Simulation summary

Compound; Space group; Case; Functional; Remark; Result; measured
O3-NaScO2; R-3m; Hf substituting for Sc, 1 in 7; PBEsol; doubtful; "total spin moment ms of the cell 0.316 μB; largest single-site spin moment (m_max) 0.028 μB"; -
orthorhombic HfO2; Pca21; (010) face, 15.1 Å film; HSE06@PBE; -; electron affinity χ 2.94 eV; HfO2 (phase not stated): electron affinity = 2.5 eV
monoclinic Hf3Zr2S10; C2/m; freestanding sheet, 2 layers; PBE+D3(BJ); -; "nearest-neighbor distance averaged over all atoms 2.540 Å; thickness excluding van der Waals radii 8.689 Å; mean interlayer distance 5.770 Å"; -
tetragonal Zr2CN; P4/mmm; (110) face, 9.2 Å film; PBE; -; E_vac − EF 2.93 eV; -
CaC2-type LuC2; -; (100) face, 8.8 Å film; r2SCAN; -; γ_surf 1.43 J m-2; -
triclinic WSeS; P-1; -; PBE+D3(BJ); -; "lattice constant a 3.216 Å; unit cell dimension b 5.557 Å; unit cell dimension c 12.92 Å"; -
trigonal Y3C2Br; P-3m1; -; HSE06; -; calculated minimum vertical band gap 0.814 eV; -
orthorhombic SbNbTe4; Pmn21; -; PBEsol; doubtful: it includes the strain energy of another functional's geometry; formation energy from the elements -0.16 eV atom⁻¹; -
monoclinic WMoTe4; P21/m; Sb_W defect, 1 in 4; rVV10; -; density of states within about 0.4 eV of the Fermi energy 0.430 states/eV per atom; -
trigonal NiAuCu2In2; P3m1; (11-20) face, 4.4 Å film; LDA; -; E_vac − EF 4.59 eV; -
wurtzite InP; -; -; HSE06@PBE; -; calculated energy band gap 1.14 eV; InP (P63mc): band gap = 1.42 eV (nanostructure, 300 K, photoluminescence)
trigonal ScAlN2; P3m1; -; MACE-MPA-0 (machine-learned potential); -; V/N 12.4 Å^3/atom; -
rhombohedral HgZnSe2; R3m; (11-20) face, 10.4 Å film; r2SCAN; -; IP 5.72 eV; -
cubic H4NBr; P-43m; (110) face, 11.2 Å film; TPSS; -; electron affinity χ 1.57 eV; -
MnAlGe; -; film, in (100) orientation,, about 10 Å thick, with Na for the outermost Mn; vdW-DF2; -; "density of states within about 0.2 eV of the Fermi energy 0.478 states/eV per atom; spin polarization ratio near the Fermi energy -3.79 %; largest single-site spin moment (m_max) 2.501 μB"; -
δ-Pd2Al3; -; (0001) face, 5.2 Å film; SevenNet-0 (machine-learned potential); -; γ_surf 1.24 J m-2; -